| formula | space group | theory | volume [A^3/atom] | measured |
|---|---|---|---|---|
| Bi₄Pb₇Se₁₃ | C2/m | r²SCAN0 | 29.6 | volume 28.43 Å³/atom (100 K, diffraction) |